{"compound": "trigonal CdMgAsCl(11-20) slab", "space_group": "P3m1", "system": "slab thickness = 8.8 Å", "method": "HSE06", "remark": "doubtful: the cells may differ in a second way, such as a distortion that only some of them made, so their differences needn't come from the stated change", "calculated lowest direct bandgap [eV]": 1.214}
{"compound": "trigonal PbSi5C6(10-10) slab", "space_group": "P31m", "system": "slab thickness = 9.6 Å", "method": "HSE06@PBE", "calculated lowest direct bandgap [eV]": 2.755}
{"compound": "CuGaS2", "space_group": "P3m1", "system": "(11-20) surface, 5.6 Å film", "method": "LDA", "calculated lowest direct bandgap [eV]": 0.972, "observed": "bulk CuGaS2 (I-42d): band gap 2.5 eV (10 K, free-exciton photoluminescence)"}
{"compound": "monoclinic HgP4(010) slab", "space_group": "P21/c", "system": "slab thickness = 7.8 Å", "method": "r2SCAN", "calculated lowest direct bandgap [eV]": 0.811}
{"compound": "SnS2", "space_group": "Fd-3m", "system": "(001) surface, 7.8 Å film", "method": "HSE06@PBE", "calculated lowest direct bandgap [eV]": 1.935, "observed": "bulk SnS2 (CdI2 type, P-3m1): smallest direct gap 2.88 eV (single crystal, forbidden direct transitions, optical absorption)"}
{"compound": "monoclinic Mo2S2SeTe", "space_group": "Pm", "system": "two-dimensional crystal, 2L", "method": "HSE06@PBE", "calculated lowest direct bandgap [eV]": 1.483}
{"compound": "HfLa2BaO6", "system": "(001)-oriented film, approximately 9 Å thick, indexed in the unit cell of the ordered structure", "method": "r2SCAN+rVV10", "calculated lowest direct bandgap [eV]": 3.539}
{"compound": "hexagonal InTe", "space_group": "P63/mmc", "system": "two-dimensional crystal, 1-layer", "method": "PBE+D3", "calculated lowest direct bandgap [eV]": 1.603, "observed": "InTe (P63/mmc): band gap 2.1 eV (film, 1 layer, scanning tunnelling spectroscopy)"}
{"compound": "rhombohedral Si2GeSn(11-20) slab", "space_group": "R3m", "system": "H-passivated thin film, t = 10.2 Å", "method": "PBE", "calculated lowest direct bandgap [eV]": 0.924}
{"compound": "rhombohedral In2SeS", "space_group": "R3m", "system": "two-dimensional crystal, 3L", "method": "HSE06@PBE", "calculated lowest direct bandgap [eV]": 1.526}
{"compound": "tetragonal Bi2O2Se(101) slab", "space_group": "I4/mmm", "system": "slab thickness = 3.7 Å", "method": "LDA", "calculated lowest direct bandgap [eV]": 1.806}
{"compound": "monoclinic Ga3In3Se5Te", "space_group": "Cm", "system": "two-dimensional crystal, 1-layer", "method": "PBE0@PBE", "calculated lowest direct bandgap [eV]": 3.144}
{"compound": "Li3Cl2I", "space_group": "I4/mmm", "system": "(100) surface, 9.7 Å film", "method": "HSE06", "remark": "doubtful: the cell's symmetry or starting geometry may have kept it from a lower structure", "calculated lowest direct bandgap [eV]": 3.852}
{"compound": "monoclinic Al2GeSiO7(010) slab", "space_group": "Cm", "system": "slab thickness = 11.8 Å", "method": "PBEsol", "calculated lowest direct bandgap [eV]": 3.009}
{"compound": "orthorhombic Ga3PAs2(010) slab", "space_group": "Imm2", "system": "slab thickness = 18.0 Å", "method": "PBE", "calculated lowest direct bandgap [eV]": 0.949}
{"compound": "brucite-type H2ZnO2", "system": "two-dimensional crystal, 4L", "method": "revPBE+D3(BJ)", "calculated lowest direct bandgap [eV]": 2.643}